Simulation summary

DFT-PBE predicts that Gd₂BeB₇ [Pmc2₁, No. 26] has a largest atomic magnetic moment of 6.92 μ_B, a μ_0M of 0.00 T, a magnitude of the spin polarization at the Fermi level of 0.0 % and an energy gain of the FM state over the most stable alternative spin configuration of -16 meV per magnetic atom.

DFT-r2SCAN predicts that ThPt2 [Cmcm] has a crystallographic density D_x of 16.16 g/cc, an E_compound − E_competing phases of 195 meV atom⁻¹, a cohesive energy of 6.90 eV per atom and a density of states at the Fermi level of 0.40 per eV per atom.

r2SCAN+U predicts that MnTiO4 [P21/m] has a heat of formation of -2.53 eV per atom.

r2SCAN+U gives scandium niobate (ScNbO₄) [P4/nbm, No. 125] a crystallographic density D_x of 5.19 g/cc.

DFT-HSE06 gives K₃RhF₆ [Fm3̄m, No. 225] a theoretical direct gap E_g^dir of 4.75 eV.

r2SCAN+U gives MnPdF₃ [P4/mmm, No. 123] a volume of 13.6 Å³/atom.

DFT-r2SCAN predicts that alpha-boron [R3̄m, No. 166] has a volume of 7.2 Å³/atom. In experiments on it, the volume is 7.32 Å³/atom (diffraction).

r2SCAN+U+V gives RbReN₃Cl₅ [Immm, No. 71] (element: Re) an average Hubbard interaction ⟨U⟩ by the linear-response (LR) method at the r2SCAN level of 3.08 eV and a mean linear-response V (metal–ligand, r2SCAN) of 0.30 eV.

DFT-r2SCAN gives TlHgF2 [I4/mmm] a mean sound velocity (Debye average) of 1.20 km/s, a maximum sound velocity over all directions of 2.24 km/s, a slowest speed of sound in any crystal direction of 0.96 km/s, a longitudinal acoustic impedance of the polycrystalline aggregate of 18.2 MRayl and a Cahill–Watson–Pohl κ_L,min at room temperature of 0.31 W/m·K.

r2SCAN+rVV10 predicts that Li₂YbPb [Fm3̄m, No. 225] has a volume of 20.5 Å³/atom.

DFT-r2SCAN predicts that EuPdSn₂ [Cmcm, No. 63] has a crystallographic density D_x of 8.51 g/cc, an E_compound − E_competing phases of -26 meV atom⁻¹, a cohesive energy of 3.93 eV per atom and a density of states at the Fermi level of 0.45 per eV per atom.

r2SCAN+rVV10 predicts that Ni₃UO₆ [R3̄, No. 148] has a volume of 11.3 Å³/atom.

DFT-r2SCAN gives LiFe₆PdN₂ [Immm, No. 71] a heat of formation of -0.16 eV per atom.

DFT-PBE gives brezinaite (Cr₃S₄) a volume of 16.0 Å³/atom. Experimentally, it has a volume of 15.71 Å³/atom (diffraction).

r2SCAN+rVV10 predicts that Cs₂BaNb₄Se₁₂ [Cm, No. 8] has a heat of formation of -1.14 eV per atom.

DFT-r2SCAN gives sodium bismuth titanate (NaBiTi₂O₆) [P4mm, No. 99] a heat of formation of -2.59 eV per atom.

DFT-r2SCAN gives Cs₈O [Fm3̄m, No. 225] a heat of formation of -0.35 eV per atom.

DFT-r2SCAN gives LiRe₆Ni₆B₆ [R3̄m, No. 166] (spin-restricted) a heat of formation of -0.04 eV per atom.

r2SCAN+U+rVV10 gives Mn₅Cl₈ [C2/m, No. 12] a volume of 22.7 Å³/atom.

r2SCAN+rVV10 gives Zr2IBr3 [R3] a crystallographic density D_x of 5.14 g/cc, an E_compound − E_competing phases of 79 meV atom⁻¹ and a cohesive energy of 4.30 eV per atom.

r2SCAN+rVV10 predicts that Pb10Si6O21Cl2 [P63/m] has a volume of 15.7 Å³/atom.

DFT-HSE06 predicts that LiRaSeF [P4/nmm, No. 129] has a theoretical direct gap E_g^dir of 4.12 eV, a crystallographic density D_x of 6.00 g/cc and an E_compound − E_competing phases of 48 meV atom⁻¹.

DFT-r2SCAN gives Th₂IrGe₄ [Amm2, No. 38] a heat of formation of -0.73 eV per atom.

DFT-r2SCAN gives double perovskite barium lutetium tantalate a heat of formation of -3.49 eV per atom.

DFT-HSE06 gives Cs₂LiPO₄ [Cmc2₁, No. 36] a theoretical direct gap E_g^dir of 6.29 eV.

r2SCAN+U predicts that KMnF3 [I4/mcm] has a crystallographic density D_x of 3.43 g/cc and an E_compound − E_competing phases of -23 meV atom⁻¹. When KMnF3 (cubic perovskite, Pm-3m) is measured, the density is 3.409 g/cm³ (298 K, X-ray density).

r2SCAN+rVV10 predicts that BaGaSi [P6̄m2, No. 187] has a volume of 26.4 Å³/atom.

DFT-r2SCAN predicts that TlPtF₆ [R3̄, No. 148] has a volume of 13.2 Å³/atom.

DFT-HSE06 gives SiHCl₃ [P6₃, No. 173] a theoretical direct gap E_g^dir of 7.50 eV.

DFT-r2SCAN predicts that lithium tetraborate (Li₂B₄O₇) [Imm2, No. 44] has a volume of 10.2 Å³/atom. Measurements on Li2B4O7 (I41cd) find a volume of 8.89 Å³/atom (diffraction).

DFT-r2SCAN gives Y₃Cu₃O₈ [Cm, No. 8] a crystallographic density D_x of 5.20 g/cc, an E_compound − E_competing phases of 84 meV atom⁻¹, a cohesive energy of 5.70 eV per atom and a density of states at the Fermi level of 0.10 per eV per atom.

r2SCAN+rVV10 gives NaLaFe4P4 [P4/mmm] a magnetic moment of 0.00 μB per atom.